Formula, Space group, Case, Functional, Result, measured
In2GaAlO6, "P-1, triclinic", -, DFT-r2SCAN, shear modulus 67 GPa; modulus of elasticity 176 GPa, -
Li2NdCuOTeS, Pmmn, -, r2SCAN+rVV10, volume per atom 17.7 Å³ per atom, -
Tm2TeO6, "P321, trigonal", -, DFT-r2SCAN, bulk modulus B 146 GPa, -
LaRuSi, "P4/nmm, tetragonal", -, r2SCAN+rVV10, volume per atom 21.3 Å³ per atom, volume 20.92 Å³/atom (diffraction)
Ba2LuNbO6, Fm-3m, -, DFT (LDA), bulk modulus B 167 GPa, -
ThCu2As2, P-3m1, -, DFT-r2SCAN, volume per atom 19.8 Å³ per atom, -
Ba2SrTeO6, R-3, -, r2SCAN+rVV10, mass density 6.19 g/cc; energy relative to the most stable decomposition products -45 meV per atom; energy of cohesion 5.23 eV per atom, -
Sc4AsS4, "I4/m, tetragonal", -, r2SCAN+rVV10, total magnetic moment per atom 0.00 μB per atom, -
NaLa3Zn4Sn4, "P-6m2, hexagonal", -, DFT-PBEsol, shear modulus 34 GPa; modulus of elasticity 84 GPa, -
UPt7Ag2, "C2/m, monoclinic", -, DFT-r2SCAN, enthalpy of formation -0.39 eV per atom, -
gallium antimonate, "I41md, tetragonal", -, "the study of doping limits (r2SCAN, against HSE06's band edges)", "lowest Fermi level attainable by p-type doping, referenced to the VBM 1.69 eV; n-type doping limit below the conduction band minimum -0.72 eV", -
In5Al7N7, P3m1, (0001) surface, DFT-r2SCAN, surface formation energy 0.25 J m-2, -